compound & space group & system & functional & remark & result & experiment \\
\hline
Ni$_{8}$CP & #123 & - & PBEsol & - & ΔH$_{f}$ 0.33 eV atom⁻¹ & - \\
Ta$_{3}$Si$_{5}$ & #47 & using the Ta$_{3}$Ge$_{5}$ cell parameters & PBE & - & average nearest-neighbor distance ⟨d$_{NN}$⟩ 2.653 Å; average nearest-neighbor distance at the 8-coordinate Si site 2.726 Å & - \\
NiCo$_{2}$RuSi$_{4}$ & #166 & -2.4% strain applied along the [11$\bar{2}$0] axis & MACE-MPA-0 (machine-learned potential) & - & total energy per atom referenced to zero strain 2.370 meV per atom; uniaxial stress (tension positive) -2.836 GPa & - \\
Li2ClI & R-3m & - & HSE06@PBE & - & calculated E$_{g}$ 4.27 eV & - \\
Bi2Te & P4/nmm & - & rev-vdW-DF2 & - & average DOS within approximately ±0.2 eV of the Fermi level 0.627 states/eV per atom & - \\
ordered Hf$_{0.5}$Ti$_{0.5}$S$_{2}$ & #10 & - & rev-vdW-DF2 & without LO-TO splitting & highest Γ-point phonon frequency 342 1/cm & - \\
Pt$_{3}$Fe$_{2}$Mn & #123 & - & WC & - & net magnetic moment μ 1.79 μ_B/atom & - \\
W$_{3}$NbSe$_{5}$Te$_{3}$ & #8 & - & rev-vdW-DF2 & - & calculated E$_{g}$ 0.00 eV & - \\
CsCl-type TiNi & - & - & PBE & - & average DOS within approximately ±0.2 eV of the Fermi level 1.407 states/eV per atom; avg. Fermi velocity v$_{F}$ 3.359 10⁵ m/s & - \\
PbB$_{2}$SnO$_{6}$ & #148 & - & PBEsol & - & effective mass of electrons 0.50 m₀ & - \\
PtTiRb$_{4}$Br$_{12}$ & #164 & -1.6% equibiaxial strain in (0001) & PBEsol & doubtful & harmonic mean of the directional hole effective masses 1.154 m₀ & - \\
L10 PtCo & - & - & PBEsol & - & volume per atom 12.9 Å³/atom & volume = 13.34 Å³/atom (diffraction) \\